DFT results

* TaNbSe$_2$Cl$_2$ (Pmn2$_1$): optB86b-vdW ΔH$_f$ -1.14 eV atom⁻¹
* Tl$_2$In$_2$Te$_3$ (R$\bar{3}$m), element: Te: r2SCAN, with a core hole site-averaged tellurium 3d5/2 XPS binding energy calculated with a core hole 573.00 eV, range of Te 3d5/2 core-level binding energies across sites 1.43 eV
* NaLiS (P6$_3$/mmc): r2SCAN+rVV10 ρ$_{calc}$ 1.98 g/cm³, signed distance to the hull of all other phases (positive above) 51 meV atom⁻¹, cohesive energy 3.30 eV atom⁻¹
* CsBCl$_4$ (I4$_1$/amd): r2SCAN+rVV10 ΔH$_f$ -1.62 eV atom⁻¹; vs experiment: CsBCl4 (phase not stated): formation enthalpy -225 kcal/mol, or -1.626 eV/atom
* Ba$_3$PbS$_4$ (I4/mmm): r²SCAN magnetic moment 0.00 μB per atom
* MgTe$_3$ (Im$\bar{3}$m): r2SCAN+rVV10 width of the photon-energy range with indefinite permittivity 0.00 eV, chroma √(a*² + b*²) 40, lightness in CIE L*a*b* colour space 93, a* (+ red, − green) -5, b* value 40, lowest principal plasma energy 8.13 eV
* TiGeO$_4$ (P2$_1$2$_1$2): r²SCAN magnetic moment 0.00 μB per atom
* BaSr$_2$Cu$_6$Al$_3$ (P$\bar{3}$m1): r²SCAN calculated band gap 0.00 eV
* ZrTiNi$_2$P$_2$ (P2$_1$/m): r2SCAN, from the Fermi surface mean free-carrier plasma frequency ω$_{pl}$ 2.22 eV
* Ge(NH$_3$)F$_2$ (Cm): HSE06+D3 calculated band gap 4.72 eV
* Na4CaIn2 (C2/m): r²SCAN ρ$_{calc}$ 2.93 g/cm³, signed distance to the hull of all other phases (positive above) 83 meV atom⁻¹, cohesive energy 1.77 eV atom⁻¹, total DOS at the Fermi energy 0.37 per eV per atom
* Mg$_2$CdIn (I4/mmm): r²SCAN atomic volume 21.9 Å^3/atom
* NaCuTe (P2$_1$/m): r2SCAN+rVV10 atomic volume 22.1 Å^3/atom; vs experiment: NaCuTe (P4/nmm): volume 22.73 Å³/atom (diffraction)
* ScZr$_2$N$_3$ (I4/mmm): r²SCAN ρ$_{calc}$ 6.31 g/cm³, cohesive energy 7.01 eV atom⁻¹, total DOS at the Fermi energy 0.24 per eV per atom
* ScBr$_3$ (R$\bar{3}$): r2SCAN+rVV10 ρ$_{calc}$ 3.95 g/cm³, signed distance to the hull of all other phases (positive above) -342 meV atom⁻¹, cohesive energy 4.12 eV atom⁻¹; vs experiment: density 3.914 g/cm³, cohesive energy 3.68 eV per atom (heats of formation)
* Sn$_3$GeTeS$_3$ (Pmn2$_1$): r²SCAN calculated E$_P$ at the smallest direct gap 2.01 eV